When ZnCuSn2O6 in R3, no. 146 is calculated with r2SCAN meta-GGA, the density of states within about 0.2 eV of the Fermi level is 0.421 states/eV per atom, the spin polarisation near the Fermi level is -100 % and the largest spin moment on one atom is 0.673 μB.
When Ba2MnIn2O6 in R-3m is calculated with OFR2 (remark: doubtful: it includes the strain energy of another functional's geometry), the formation energy is -1.85 eV/atom.
We ran PET-MAD-S 1.6 (machine-learned potential) on LaBiS in P4/nmm, no. 129 and found that its formation energy is -1.71 eV/atom.
When Nb8In in I4/mmm, no. 139 is calculated with rMS-RPBEl, the calculated band gap is 0.00 eV.
When InBi4Se7 in P-3m1 is calculated with r²SCAN+rVV10, the formation energy is -0.44 eV/atom.
When Y2Cu2In in P4/mbm, no. 127 (under uniaxial strain of +0.8% in the [110] direction) is calculated with r2SCAN meta-GGA, the mean transverse strain is -0.263 %.
When Ge3Si4C3 in R3m, no. 160 is calculated with r2SCAN meta-GGA, the lattice constant a is 3.434 Å, the lattice constant c is 44.02 Å, the density is 4.058 g/cm³, the mean distance to the nearest neighbour is 1.991 Å, the shortest distance from Si to its first shell of neighbours is 1.879 Å and the longest distance from Si to its first shell of neighbours is 2.394 Å.
We ran HSE06 hybrid DFT on LaYO3 in Imma, no. 74 ((100) biaxial strain, ε = +2%) and found that its volume is 15.7 Å³/atom.
We ran PET-OMAD-S (machine-learned potential) on In3B2As5 in Imm2 (-1.5% biaxial strain in the (100) plane) and found that its volume is 21.0 Å³/atom.
When CF4 in Cmc2_1, no. 36 is calculated with optB88-vdW, the mean electron effective mass is 1.73 m_e.
When Mo4HfSiN2 in P-6m2, no. 187 is calculated with HSE06 hybrid DFT, the calculated band gap is 0.00 eV.
When Co4AgTi5 in P4/mmm, no. 123 is calculated with DFT (PBEsol), the shear modulus (Hill average) is 50.23 GPa, the Young's modulus (Hill average) is 136.6 GPa, the elastic constant C11 is 220.5 GPa, the elastic constant C12 is 130.8 GPa, the elastic constant C13 is 136.1 GPa and the elastic constant C33 is 209.5 GPa.
When Ru (P63/mmc) is measured, the volume is 13.55 Å³/atom (diffraction). We ran DFT-LDA on hcp Ru in P63/mmc and found that its volume is 13.0 Å³/atom.
We ran HSE06+D3 on C3ClN in P21/m (at 3 GPa) and found that its calculated band gap is 4.55 eV.
When CuSiO3 in R3c, no. 161 is calculated with DFT (PBEsol), the formation energy is -1.73 eV/atom.
We ran DFT (PBEsol) on Zr3Ti5Si8 in Pm, no. 6 and found that its volume is 15.6 Å³/atom.
We ran r²SCAN+D3(BJ) on C11H13ClN2O in P-1, no. 2 (remark: doubtful) and found that its mean electron effective mass is 5.13 m_e.
When Zr2InC MAX phase in P6_3/mmc, no. 194 is calculated with MACE-MPA-0 (machine-learned potential), the volume is 18.4 Å³/atom.
When CuNiS2 in P6_3/mmc, no. 194 is calculated with TASK, the density of states within about 0.2 eV of the Fermi level is 0.616 states/eV per atom.
When TaNb2Mo2W6 in Cm, no. 8 ((100) biaxial strain, ε = -3%) is calculated with DFT (PBEsol), the volume is 15.5 Å³/atom.
When Sb8O8Te3S in P4/mmm, no. 123 is calculated with MACE-MPA-0 (machine-learned potential), the formation energy is -0.89 eV/atom.
When Ag8Ni in I4/mmm, no. 139 is calculated with HSE06 hybrid DFT, the density of states within about 0.2 eV of the Fermi level is 0.250 states/eV per atom, the shear modulus (Hill average) is 31.17 GPa, the Young's modulus (Hill average) is 84.36 GPa, the elastic constant C11 is 141.7 GPa, the elastic constant C12 is 56.31 GPa and the elastic constant C13 is 87.98 GPa.
When CeNiCd in P-62m, no. 189 is calculated with DFT (PBEsol), the formation energy is -0.25 eV/atom.
When WTeO6 in P6/mmm, no. 191 is calculated with r2SCAN meta-GGA, the lattice constant a is 7.317 Å, the lattice constant c is 7.566 Å, the density is 5.787 g/cm³, the mean distance to the nearest neighbour is 1.895 Å, the shortest distance from O to its first shell of neighbours is 1.884 Å and the longest distance from O to its first shell of neighbours is 1.920 Å.